{"formula": "tetragonal SrHfO3", "sg": "I4/mcm", "case": "+3% biaxial strain in the (100) plane", "xc": "GGA-PBEsol", "remark": "without LO-TO splitting", "ω_max(Γ) [1/cm]": 774}
{"formula": "GeSiC2", "sg": "P-6m2", "case": "+0.5% uniaxial strain along [1-100]", "xc": "revPBE0", "calculated Eg (direct) [eV]": 3.107}
{"formula": "CaMgIn", "sg": "P4/nmm", "xc": "PET-OMat-S (machine-learned potential)", "average volume per atom [Å³ per atom]": 28.3}
{"formula": "BeCu2SiS4", "sg": "I-42m", "case": "+2% (100) biaxial strain", "xc": "GGA-PBEsol", "total energy per atom referenced to zero strain [meV per atom]": 4.823, "avg. in-plane stress (+ = tension) [GPa]": 2.340}
{"formula": "ordered Mg0.5Zn0.5I", "sg": "P63/mmc", "xc": "PET-OMAD-S (machine-learned potential)", "formation enthalpy [eV/atom]": -0.58}
{"formula": "SrSnNb2O8", "sg": "C2/m", "xc": "GGA-PBEsol", "softest optical mode frequency at q = 0 (negative if unstable) [1/cm]": 68.13, "relative permittivity εr (electronic contribution, averaged over directions)": 3.465, "long-wavelength refractive index n∞ averaged over polarisation directions": 1.861}
{"formula": "EuC2", "sg": "I4/mmm", "xc": "r²SCAN", "magnetic moment [μB per atom]": 2.27, "measured": "EuC2 (C2/c): saturation moment per atom = 2.233 μB (ceramic, 2.5 K, vibrating sample magnetometry up to 14 T)"}
{"formula": "PtAg2In", "sg": "I-4m2", "xc": "r²SCAN", "phonon-limited basal-plane resistivity at 300 K [μΩ cm]": 6.428, "phonon-limited electrical resistivity ρc at 300 K [μΩ cm]": 5.095, "electron-phonon coupling strength λ": 0.307, "mean free path of electrons at 300 K [nm]": 16.26}
{"formula": "InAl2P3", "sg": "I-4m2", "case": "pressure: 6 GPa", "xc": "r²SCAN", "softest optical mode frequency at q = 0 (negative if unstable) [1/cm]": 84.20, "average κL at 300 K [W/m·K]": 34.33, "κL perpendicular to c at 300 K [W/m·K]": 40.50, "mean κ_lat of the monoisotopic crystal at T = 300 K [W/m·K]": 34.41}
{"formula": "In4PAsSb2", "sg": "Cm", "xc": "GGA-PBEsol", "incompressibility [GPa]": 50}
{"formula": "TlPS2Se2", "sg": "C2", "xc": "TM", "average volume per atom [Å³ per atom]": 26.2}
{"formula": "Li2AlH5", "sg": "P4/mmm", "xc": "SevenNet-0 (machine-learned potential)", "average volume per atom [Å³ per atom]": 10.0}